Calculated properties

monoclinic AgOPt3 (space group P2/m)
functional: DFT-r2SCAN
ρ_calc: 16.09 g cm⁻³
energy relative to the most stable decomposition products: 88 meV/atom
atomisation energy per atom: 4.70 eV/atom
N(EF): 0.69 per eV per atom

rhombohedral InO6RuSr3 (space group R-3c)
functional: DFT-r2SCAN
remark: the magnetic order is undecided
maximum on-site magnetic moment: 0.61 μ_B
spontaneous magnetization: 0.08 T
E(lowest non-FM order) − E(FM): 1 meV per magnetic atom

orthorhombic AlF4H2O2Sc (space group Imma)
functional: G0W0@r²SCAN
min. Eg^dir (G0W0, r2SCAN start): 10.12 eV
lowest direct bandgap relative to the fundamental bandgap (one-shot GW from r2SCAN): 0.00 eV

willemite-II N4Si3
functional: DFT-r2SCAN
ρ_calc: 3.48 g cm⁻³
energy relative to the most stable decomposition products: 100 meV/atom
atomisation energy per atom: 5.92 eV/atom
measured: N4Si3 (hexagonal): cohesive energy = 5.93 eV per atom (atomization energy from thermochemical data at 298 K); N4Si3 (β, P63/m): density = 3.187 g/cm³ (X-ray density)

monoclinic AcFe2Ge2 (space group C2/m)
functional: DFT-r2SCAN
rigidity modulus: 53 GPa
E-modulus: 130 GPa

orthorhombic LaMo2O7Th (space group Imma)
functional: r²SCAN+U
atomic volume: 14 A^3/atom

orthorhombic NiPd2Se (space group Cmcm)
functional: DFT-r2SCAN
atomic volume: 15 A^3/atom

In2Se3 (space group Cc)
functional: r²SCAN+rVV10
calculated Eg^dir: 1.00 eV
measured: In2Se3 (phase not stated): smallest direct gap = 1.42 eV (direct)

cubic Al7Co8V (space group Pm-3m)
functional: DFT-r2SCAN
atomic volume: 12 A^3/atom

monoclinic Bi2O3 (space group Pc)
functional: DFT-r2SCAN
calculated Eg^dir: 2.53 eV
measured: Bi2O3 (β, tetragonal, P-421c): band gap = 2.58 eV

monoclinic CO2Ti2 (space group C2/m)
functional: r²SCAN+rVV10
ΔHf: -2.3 eV/atom

PtCu2P2 (space group Cmcm), no spin
functional: r²SCAN+rVV10
ρ_calc: 6.38 g cm⁻³
atomisation energy per atom: 4.11 eV/atom
N(EF): 0.37 per eV per atom

orthorhombic AuCuO4Se (space group Imma)
functional: r²SCAN+rVV10
maximum on-site magnetic moment: 0.53 μ_B
spontaneous magnetization: 0.00 T
magnitude of the spin polarisation P at the Fermi energy: 0.00 %
E(lowest non-FM order) − E(FM): -56 meV per magnetic atom

tetragonal O2SnSr (space group P4/nmm)
functional: DFT-r2SCAN
ΔHf: -2.3 eV/atom

SiO2(NO2)(NO3) (space group R-3m)
functional: r²SCAN+rVV10
magnetization M: 0.0 μB per atom

trigonal CuS2Ti (space group P3m1)
functional: DFT-r2SCAN
ρ_calc: 4.33 g cm⁻³
energy relative to the most stable decomposition products: 120 meV/atom
atomisation energy per atom: 4.69 eV/atom
N(EF): 0.18 per eV per atom

trigonal Co2Rh3 (0001) (space group P-3m1)
functional: DFT-r2SCAN
electron work function: 5.0 eV

monoclinic Co4Ge4Ta (space group P21/m)
functional: DFT-r2SCAN
magnetization M: 0.0 μB per atom

In4C (space group Pm-3m)
functional: DFT-r2SCAN
ρ_calc: 7.07 g cm⁻³
energy relative to the most stable decomposition products: 729 meV/atom
atomisation energy per atom: 2.71 eV/atom
N(EF): 0.47 per eV per atom

LaNi2NO5 (space group C2/m)
functional: r²SCAN+U
atomic volume: 12 A^3/atom

CsCl-type MnV
functional: DFT-r2SCAN
rigidity modulus: 83 GPa
E-modulus: 190 GPa

Td-Te2W
functional: r²SCAN+rVV10
ρ_calc: 9.23 g cm⁻³
energy relative to the most stable decomposition products: -72 meV/atom
atomisation energy per atom: 4.58 eV/atom
N(EF): 0.13 per eV per atom
measured: density = 9.43 g/cm³ (orthorhombic, 298 K)

Ca3Si2As2S10 (space group P212121), no spin
functional: DFT-r2SCAN
ΔHf: -1.2 eV/atom

cubic Mn3Si (space group Pm-3n), double counting: fixed, bands: r2scan, kelvin: 600
functional: r²SCAN+DMFT at 600 K with a fixed double counting, paramagnetic
DMFT gap in the paramagnetic phase: 0.0 eV
long-lived local magnetic moment (DMFT): 1.37 μ_B
largest equal-time local moment along one axis in DMFT: 2.40 μ_B
measured: Mn3Si (Fm-3m): band gap = 0 eV (a metal, no gap)